{"compound": "LuLiSSe", "space_group": "R-3m", "method": "PET-OMAD-S (machine-learned potential)", "ΔEf [eV/atom]": -1.5}
{"compound": "tetragonal TiVSi", "space_group": "P4/nmm, #129", "method": "GGA-PBEsol", "ΔEf [eV/atom]": -0.7}
{"compound": "GaIn4N5", "space_group": "I-4m2", "system": "on the lattice of ScIn4N5", "method": "r²SCAN", "theoretical Eg [eV]": 0.0, "experiment": "Ga0.2In0.8N (alloy, P63mc): band gap = 0.98 eV (film, 10 K, photoluminescence)"}
{"compound": "trigonal ordered Ga0.25Al0.75N", "space_group": "P3m1, #156", "system": "P = 5 GPa", "method": "GGA-PBEsol", "remark": "without LO-TO splitting", "maximum zone-center phonon frequency (no LO-TO splitting) [cm^-1]": 827}
{"compound": "Al5PAs4", "space_group": "I-4m2", "method": "r2SCAN+D3(BJ)", "ΔEf [eV/atom]": -0.6}
{"compound": "In5As4Sb", "space_group": "I-4m2", "method": "GGA-PBEsol", "remark": "without LO-TO splitting", "maximum zone-center phonon frequency (no LO-TO splitting) [cm^-1]": 217}
{"compound": "tetragonal Cu2YGaS4", "space_group": "I-4, #82", "system": "cell parameters taken from Cu2InGaS4", "method": "r²SCAN", "lowest optical phonon frequency at Γ (imaginary shown as negative) [cm^-1]": 54.89}
{"compound": "Hf5TiFe4Ni2", "space_group": "I4/mmm", "method": "PET-OMat-S (machine-learned potential)", "K0 [GPa]": 154}
{"compound": "tetragonal LaZr3", "space_group": "P4/mmm, #123", "method": "PET-OMat-S (machine-learned potential)", "ΔEf [eV/atom]": 0.1}
{"compound": "RbFeSe2", "space_group": "C2/c", "system": "+1.6% biaxial strain in the (010) plane, other dimensions held", "method": "r2SCAN+rVV10", "maximum site-projected spin moment [μ_B]": 3.515, "experiment": "unstrained RbFeSe2 (C2/c): ordered moment = 2.66 μB (for Fe, by neutron diffraction)"}
{"compound": "ZrTiSi", "space_group": "P4/nmm", "method": "r²SCAN", "product of resistivity and electron mean free path along the c direction [10⁻¹⁶ Ω m²]": 23.58}
{"compound": "cubic MnAlTe", "space_group": "F-43m, #216", "method": "TM", "remark": "not the ground state", "near-Fermi-level density of states (DOS, window half-width ≈ 0.2 eV) [states/eV per atom]": 0.944, "mean Fermi speed [10⁵ m/s]": 3.488, "spin polarization around the Fermi energy [%]": -55.27, "maximum site-projected spin moment [μ_B]": 3.671}
{"compound": "tetragonal SrAg2Si2", "space_group": "I4/mmm, #139", "method": "GGA-PBEsol", "bulk resistivity at room temperature [μΩ·cm]": 9}
{"compound": "monoclinic Pt2Cu2AsPS4", "space_group": "Cm, #8", "system": "P = 12 GPa", "method": "r²SCAN", "largest Cu–ligand distance in the first coordination shell [Å]": 2.212, "ΔV/V0 [%]": -7.657}
{"compound": "trigonal BaMgAsH", "space_group": "P3m1, #156", "method": "optB88-vdW", "mean atomic volume [Å³ per atom]": 23}
{"compound": "cubic MnPb", "space_group": "P2_13, #198", "method": "r²SCAN", "near-Fermi-level density of states (DOS, window half-width ≈ 0.2 eV) [states/eV per atom]": 0.499, "spin polarization around the Fermi energy [%]": -37.91, "maximum site-projected spin moment [μ_B]": 4.216}